DFT results

* B2 titanium aluminide: MACE-MPA-0 (machine-learned potential) ΔE_f -0.3 eV/atom [experimental value: TiAl (P4/mmm): formation enthalpy -72.8 kJ/mol, or -0.3773 eV/atom (298 K)]
* Co₄Pr₃Si₄ [Immm]: DFT (PBE) ΔE_f -0.5 eV/atom
* CuNiHf₂ [Amm2], under biaxial strain of -1% in the (001) plane: SevenNet-0 (machine-learned potential) volume per atom 17 A^3/atom
* V₃MnAg₂O₈ [R3m]: DFT (PBE) (remark: not the ground state) highest spin moment of any atom 4.278 μ_B
* CdZnSe2 [P3m1], +4.5% shear strain between [1-100] and [0001]: DFT (PBEsol) energy difference ΔE with respect to the unstrained lattice 2.686 meV atom⁻¹, shear stress 0.752 GPa
* cubic strontium magnesium molybdate, under 7.5 GPa: DFT (PBE) volume per atom 12 A^3/atom [experimental value: Sr2MgMoO6 (P-1) at ambient pressure: volume 12.27 Å³/atom (diffraction)]
* zinc sulphide (ZnS) [P6₃/mmc]: DFT (PBE) calculated E_g (direct) 1.802 eV [experimental value: ZnS (cubic, F-43m): band gap 3.68 eV (298 K)]
* ordered Si₀.₅Ge₀.₅ [Pmm2], under biaxial strain of +3% in the (001) plane: Tersoff (force field) (remark: without LO-TO splitting) highest optical phonon frequency at Γ 481 cm⁻¹ [experimental value: Si0.5Ge0.5 (diamond-type random alloy, Fd-3m): highest zone-centre phonon 490 cm⁻¹ (film, 300 K, Raman scattering)]
* SnIn₂Au₃ [C2/m]: DFT (PBEsol) volume per atom 21 A^3/atom
* Sn₂ZnMnO₆ [R3]: DFT (PBE) ΔE_f -1.5 eV/atom
* Bi₂Sb₄Se₆Te₃, sheet, under an in-plane biaxial strain of +2.4%: PBE+D3(BJ) calculated E_g (direct) 0.864 eV
* Ga₆N₅P [Cm]: PW91 (remark: doubtful: it includes the strain energy of another functional's geometry) ΔE_f -0.5 eV/atom
* Ga₂InScO₆ [P-3m1], +1.5% shear, axes [0001] and [1-100]: DFT (PBE) calculated E_g (direct) 2.102 eV
* In2BP2As [P3m1]: MACE-MPA-0 (machine-learned potential) volume per atom 22 A^3/atom
* diamond cubic tin: PW91 volume per atom 37 A^3/atom [experimental value: volume 34.19 Å³/atom (diffraction)]
* ordered SrHf₀.₅Ti₀.₅O₃ [P4/mmm]: SCAN (remark: doubtful) electron band mass 0.71 m0
* KInP2S7 [C2], +3% biaxial strain in the (010) plane: r2SCAN meta-GGA ρ 2.489 g/cm³, avg. NN distance r_NN 2.203 Å, min. P–1NN distance 2.009 Å, maximum distance from P to its first-shell neighbors 2.172 Å, out-of-plane strain ε_⊥ for the (010) orientation -1.508 % [experimental value: unstrained KInP2S7 (phase not stated): density 2.686 g/cm³ (single crystal, calculated from X-ray cell)]
* BiSnSbTe₄, sheet, under an in-plane biaxial strain of -1.5%: WC electron band mass 0.10 m0
* antifluorite magnesium stannide [Fm-3m], under 4 GPa: r2SCAN meta-GGA volume per atom 24 A^3/atom [experimental value: Mg2Sn (Fm-3m) at ambient pressure: volume 25.73 Å³/atom (diffraction)]
* CoPtFe₆ [P4/mmm], under biaxial strain of +3% in the (110) plane, other dimensions fixed: DFT (PBEsol) net magnetic moment μ 2.3 μ_B/atom
* wurtzite magnesium oxide, uniaxial [1-100] strain of -2.4%: rigid-ion Morse (force field) (remark: without LO-TO splitting) highest optical phonon frequency at Γ 616 cm⁻¹ [experimental value: unstrained MgO (rocksalt, Fm-3m): highest zone-centre phonon 396.5 cm⁻¹ (single crystal, 295 K, infrared reflectance)]
* diplatinum silicide (Pt₂Si) [I4/mmm], under biaxial strain of +0.5% in the (001) plane: DFT (PBE) density of electronic states g(E) within roughly 0.2 eV on either side of the Fermi level 0.278 states/eV per atom, average Fermi velocity 9.531 10⁵ m/s, energy difference ΔE with respect to the unstrained lattice 0.724 meV atom⁻¹, half-trace of the in-plane stress tensor (compression negative) 1.376 GPa
* ordered CuCl₀.₇₅Br₀.₂₅ [P3m1]: DFT (PBEsol) volume per atom 19 A^3/atom
* AlIn₂N₃ [P3m1]: PET-OMAD-S (machine-learned potential) isotropic shear modulus μ (Hill approximation) 60.44 GPa, VRH Young's modulus 159.6 GPa, elastic stiffness coefficient c11 238.5 GPa, elastic stiffness coefficient c12 101.9 GPa, elastic stiffness coefficient c13 90.08 GPa, elastic stiffness coefficient c33 295.4 GPa
* hexagonal ReB2 [P63/mmc]: DFT (PBEsol) softest optical mode frequency at q = 0 (negative if unstable) 152.1 cm⁻¹
* NbZrSi₂ [Pmmm]: DFT (PBE) density of electronic states g(E) within roughly 0.2 eV on either side of the Fermi level 0.579 states/eV per atom, average Fermi velocity 5.121 10⁵ m/s
* wurtzite indium nitride [P6₃mc]: r2SCAN meta-GGA volume per atom 16 A^3/atom [experimental value: volume 15.39 Å³/atom (diffraction)]
* Zn3InGaO6 [R3m], -3% uniaxial strain along [0001]: DFT (PBE) strain averaged over the two transverse directions 0.981 %
* ReMoS₄ [P-6m2]: DFT-LDA density of electronic states g(E) within roughly 0.2 eV on either side of the Fermi level 0.556 states/eV per atom
* TiZrHfN₃ [Imm2], uniaxial [100] strain of -0.75%: AM05 density of electronic states g(E) within roughly 0.2 eV on either side of the Fermi level 0.374 states/eV per atom
* VNb₃C₂N₂ [P3m1]: DFT (PBE) density of electronic states g(E) within roughly 0.2 eV on either side of the Fermi level 0.582 states/eV per atom
* Sc₂SeTe₂, sheet, -2.4% in-plane uniaxial strain perpendicular to the shortest lattice vector: DFT (PBEsol) (remark: doubtful) conduction band minimum below the vacuum level 4.8 eV